ordered ZrBr0.5Cl1.5 in #187
functional: r2SCAN+rVV10
average volume per atom: 22.3 Å³/atom

C6H6BIO2 in #2
functional: r2SCAN+rVV10
nearest-neighbour bond length d(H–O): 0.98 Å
nearest-neighbour bond length d(C–H): 1.08 Å
nearest-neighbour bond length d(B–O): 1.37 Å
first-neighbor distance r(C–C): 1.39 Å
nearest-neighbour bond length d(C–I): 2.12 Å

CaCd2Sb2 in P-3m1
functional: r2SCAN+rVV10
E above hull: 0.0 meV atom⁻¹
cohesion energy: 2.67 eV atom⁻¹
calculated density: 5.94 g cm⁻³
formation energy with SOC: -0.578 eV atom⁻¹

Ba4Bi2S in C2/m
functional: HSE06
calculated electronic band gap: 0.77 eV

SrMg2N2 in P-3m1
functional: r2SCAN
main component Vzz of the EFG tensor at Sr: -6.30 ×10²¹ V/m²
strontium electric field gradient (EFG) asymmetry parameter: 0.00
size of the Sr NMR quadrupolar coupling CQ: 46.5 MHz
highest-frequency Sr NQR line: 7.74 MHz
main component Vzz of the EFG tensor at Mg: 1.03 ×10²¹ V/m²
magnesium electric field gradient (EFG) asymmetry parameter: 0.00

Y2Be2FeSi2O10 in P21/c
functional: r2SCAN+U
elastic constant C11: 289 GPa
elastic constant C12: 88.2 GPa
elastic constant C13: 94.2 GPa
elastic constant C22: 253 GPa
elastic constant C23: 102 GPa
elastic constant C33: 325 GPa

Cs2(O2)F6 in P1
functional: r2SCAN
average QTAIM atomic volume of Cs: 36.0 Å3
average QTAIM atomic volume of O: 10.3 Å3
average QTAIM atomic volume of F: 16.1 Å3

Cu4BaSb2 in #166
functional: r2SCAN
average QTAIM atomic volume of Ba: 28.7 Å3
average QTAIM atomic volume of Cu: 14.1 Å3
average QTAIM atomic volume of Sb: 29.3 Å3

FeAl2O4 in I41/amd
functional: r2SCAN+U
nearest-neighbour bond length d(Al–O): 1.92 Å
nearest-neighbour bond length d(Fe–O): 1.99 Å

C7H9N in #43
functional: r2SCAN+rVV10
average volume per atom: 8.9 Å³/atom
experimental value: volume = 9.48 Å³/atom (120 K, diffraction)

IrCrV4 in #65
functional: r2SCAN
magnetic moment: 0.00 μB per atom

Pu2TlF8 in #12
functional: r2SCAN+U
average QTAIM atomic volume of Tl: 27.6 Å3
average QTAIM atomic volume of Pu: 16.1 Å3
average QTAIM atomic volume of F: 14.2 Å3

VCu2Fr2Te4 in #21
functional: r2SCAN+rVV10
D(EF) with spin-orbit interaction: 0.27 per eV per atom

ZnMg2Sr3 in #123
functional: r2SCAN
plasma frequency ωp: 4.23 eV
rms electron group velocity at EF: 5.50 ×10⁵ m/s
ρλ: 16.8 ×10⁻¹⁶ Ω m²
minimum plasma frequency: 4.21 eV
plasma frequency along the direction where it is highest: 4.24 eV
ρ0λ along the best axis: 16.7 ×10⁻¹⁶ Ω m²

MoP3O9 in Cc
functional: r2SCAN+U
average volume per atom: 13.3 Å³/atom

La2O2(SO4) in I-42m
functional: r2SCAN + SOC
valence-band spin splitting: 1 meV
conduction band spin-splitting energy: 0.00 meV

CuGaRhO4 in P4122
functional: r2SCAN
shear modulus of elasticity: 65.3 GPa
Young's modulus of elasticity: 175 GPa
Poisson's ratio (μ): 0.34
calculated density: 6.75 g cm⁻³
incompressibility K: 171 GPa
universal anisotropy index A^U: 0.46

BiAuZr6 in #139
functional: r2SCAN
average QTAIM atomic volume of Zr: 20.3 Å3
average QTAIM atomic volume of Au: 27.8 Å3
average QTAIM atomic volume of Bi: 30.0 Å3

GaBeLiCl4 in #11
functional: r2SCAN+rVV10
mean atoms-in-molecules (AIM) charge on Li: 0.92 e
mean atoms-in-molecules (AIM) charge on Be: 1.72 e
mean atoms-in-molecules (AIM) charge on Ga: 0.79 e
mean atoms-in-molecules (AIM) charge on Cl: -0.86 e

Pt2TaMg in #25
functional: r2SCAN
Re εr at 633 nm wavelength: -4.5
imaginary dielectric function ε2(633 nm): 19

Y2NiPtGa4 in Amm2
functional: r2SCAN
average volume per atom: 17.8 Å³/atom

Ru4VZr3 in #123
functional: r2SCAN
shear modulus of elasticity: 84.9 GPa
Young's modulus of elasticity: 223 GPa
Poisson's ratio (μ): 0.31
calculated density: 9.24 g cm⁻³
incompressibility K: 200 GPa
universal anisotropy index A^U: 0.29

Tm2(CO3)3 in I213
functional: r2SCAN shifted to the HSE06 gap
direct-transition absorption onset at α = 10 × 10⁴ cm⁻¹: 8.14 eV
direct-transition absorption coefficient α(589 nm): 0.00 per μm
ideal solar cell efficiency η (thickness L = 0.5 μm, direct absorption): 0.0 %

Y2Si4CN6 in #14
functional: r2SCAN
main component Vzz of the EFG tensor at C: 0.29 ×10²¹ V/m²
carbon electric field gradient (EFG) asymmetry parameter: 0.56